Calculated properties

Calculations on Lu2ScGaO6 (space group P21/c) with r2SCAN yield a compression modulus of 194 GPa.
With HSE06 with independent particles, at 589 nm, we obtain for BeS$_2$ (space group Pa$\bar{3}$, No. 205) (wavelength: 589) a HSE06 refractive index at 589 nm (for photon energies below the direct gap) of 2.88 and a 589 nm birefringence with the HSE06 hybrid functional (if the photon energy is less than the direct gap) of 0.000.
Calculations on the (110) surface of ZnGaAlSiN4 (space group I-4) with r2SCAN yield a surface energy σ of 2.30 J m⁻².
Calculations on CoNb$_2$O$_6$ (space group P4$_2$/mnm, No. 136) with r2SCAN+U yield a formation energy per atom of -2.64 eV per atom.
Calculations on Sc4GaO (space group Cmcm) with r2SCAN yield a magnetization M of 0.00 Bohr magnetons per atom.
With r2SCAN, we obtain for the (113) TaMo$_3$ surface (space group P4/mmm, No. 123) an E$_{vac}$ − E$_F$ of 3.92 eV.
With r2SCAN, we obtain for Ta3B2C (space group Cmmm) a crystal density of 14.00 g/cc, an energy relative to competing phases of 97 meV/atom and a N(E$_F$) of 0.43 per eV per atom.
With Boltzmann equation in r2SCAN, we obtain for Ga2Al4O9 (space group P-3c1) a relative coherence contribution to the lattice thermal conductivity at 300 K (BTE, r2SCAN) of 5.18 %, a ratio of maximum to minimum directional lattice thermal conductivity at 300 K from the Boltzmann transport equation with the r2SCAN functional of 1.20, a lowest directional κ$_L$ at 300 K (r2SCAN, phonon BTE) of 14.58 W m-1 K-1, a mean fractional phonon linewidth ⟨Γ/ω⟩ at T = 300 K from r²SCAN of 1.1 % and a Tr(κ$_L$)/3 (r2SCAN, T = 300 K) of 15.56 W m-1 K-1.
With r2SCAN, we obtain for Zn4Zr3TiN8 (space group P3m1) an average volume per atom of 11.9 Å^3/atom.
With r2SCAN, we obtain for Cs$_4$Hg$_3$Zn$_3$Ge$_2$Se$_{12}$ (space group C2/c, No. 15) a formation energy per atom of -0.80 eV per atom.
With r2SCAN, we obtain for Zr$_3$TiBe$_2$B$_6$ (space group P6/mmm, No. 191) a formation energy per atom of -0.85 eV per atom.
With a learned potential, on a structure that the potential relaxed and DFT didn't, we obtain for Ca$_2$MgZn$_4$ON$_4$ (space group R3m, No. 160) a volume after relaxation with a machine-learning interatomic potential instead of DFT of 11.91 Å^3/atom, a MLIP formation energy (MLIP-relaxed structure, no DFT relaxation) of -0.876 eV per atom and an energy relative to competing phases from a machine-learning potential, on a geometry optimized with the potential but not with DFT of 66 meV/atom.
Calculations on HoHg$_3$ (space group P6$_3$/mmc, No. 194) with r2SCAN yield a crystal density of 13.84 g/cc, an energy relative to competing phases of -44 meV/atom and a N(E$_F$) of 0.45 per eV per atom.
With r2SCAN+rVV10, we obtain for HfSn3S6 (space group R3m) a middle principal plasma frequency normalised by the highest of 1, a fraction of incident solar radiation absorbed by a flat surface of 68 %, a T$_{vis}$ (daylight, 200 nm thick film) of 2 %, a −Re(ε)/Im(ε) at a wavelength of 555 nm of 0.00, a spectral reflectance at 555 nm of 24 % and a reflectivity difference ΔR between polarisations at λ = 555 nm of 11 points.
With r2SCAN, we obtain for CsAsTeO6 (space group P312) an average volume per atom of 16.7 Å^3/atom.
Calculations on CaHfSb (space group P4/nmm, No. 129) with r2SCAN yield a formation energy per atom of -0.80 eV per atom.
With r2SCAN, we obtain for Ti$_3$NbN$_4$ (space group Cmmm, No. 65) a formation energy per atom of -1.75 eV per atom.
Calculations on CoTiSe (space group R3m, No. 160) with r2SCAN yield an rms group velocity of electrons at the Fermi energy of 1.64 10⁵ m/s, a plasma energy along the a direction of 0.94 eV, a b-axis plasma frequency of 0.94 eV and an ω$_p$,c of 1.33 eV.
With r2SCAN+U, we obtain for Ni$_2$SiO$_4$ (space group Fd$\bar{3}$m, No. 227) a largest atom-resolved magnetic moment of 1.70 μB, a volume magnetization μ$_{0M}$ of 0.00 T and a ferromagnetic stabilization energy relative to the lowest competing magnetic order of -2 meV per magnetic atom. When Ni2SiO4 (Pnma) is measured, the ordered moment is 2.03 μB (for Ni, 2 K, neutron powder diffraction).
With r2SCAN, we obtain for the (01$\bar{1}$2) LuBi$_3$O$_6$ surface (space group R3, No. 146) a surface energy σ of 0.41 J m⁻².
Calculations on the (21$\bar{1}$) CsTaI$_6$ surface (space group C2/c, No. 15) with r2SCAN+rVV10 yield a surface energy σ of 0.19 J m⁻².
Calculations on LiSi$_2$C$_2$ (space group R$\bar{3}$m, No. 166) with r2SCAN yield a formation energy per atom of -0.19 eV per atom.
Calculations on Ni$_3$Pt$_7$ (space group C2/m, No. 12) with r2SCAN yield a formation energy per atom of -0.09 eV per atom. Experiment gives Pt0.7Ni0.3 (alloy, Fm-3m) a formation enthalpy of -7.238 kJ/mol (298 K, solid solution, from solid Pt and Ni).
With HSE06, we obtain for Sr$_2$CeHfO$_6$ (space group P2$_1$/c, No. 14) (temperature: 300) a largest principal value of the lattice thermal conductivity tensor at 300 K (HSE06) of 3.28 W m-1 K-1, a mean lattice contribution to the thermal conductivity at 300 K with all elements monoisotopic (Boltzmann equation, HSE06) of 3.20 W m-1 K-1, a 4ph share of the total scattering rate of heat-carrying phonons at 300 K (HSE06 phonon BTE) of 11.9 %, a thermal-conductivity-weighted median phonon mean free path at 300 K from HSE06 BTE calculations of 28.6 nm, a κ$_{ph}$(300 K) along a from HSE06 Boltzmann transport calculations of 3.26 W m-1 K-1 and a lattice thermal conductivity κ$_b$ at 300 K from HSE06 BTE calculations of 3.08 W m-1 K-1.